{"formula": "Ti", "sg": "P6/mmm, #191", "experiment": "C33 = 228.4 GPa (300 K, measured polycrystal stiffness), C44 = 70.5 GPa (300 K, measured polycrystal stiffness); Ti (P63/mmc): Poisson's ratio = 0.34 (>99% purity), longitudinal speed of sound = 6070 m/s (298 K), transverse speed of sound = 3.12 km/s (at room temperature); Ti (α, A3, P63/mmc): Debye temperature = 415 K", "xc": "DFT-PBEsol", "elastic constant C33 [GPa]": 261.0, "elastic constant C44 [GPa]": 56.23, "Hill-averaged Poisson ratio": 0.272, "aggregate compressional wave velocity V_P [km/s]": 6.508, "polycrystalline transverse sound velocity [km/s]": 3.643, "elastic-constant Debye temperature T_D [K]": 475.2}
{"formula": "ScGaN2", "sg": "P3m1, #156", "case": "cell parameters taken from ScInN2", "xc": "DFT-HSE06", "theoretical minimum vertical band gap [eV]": 2.486}
{"formula": "NaTaN2", "sg": "R-3m", "xc": "PBE0@PBE", "theoretical energy band gap [eV]": 2.95}
{"formula": "rock-salt SrS", "sg": "Fm-3m", "case": "at 2 GPa", "experiment": "SrS (Fm-3m) at ambient pressure: volume = 27.14 Å³/atom (diffraction)", "xc": "DFT-PBEsol", "cell volume per atom [Å³ per atom]": 25.8}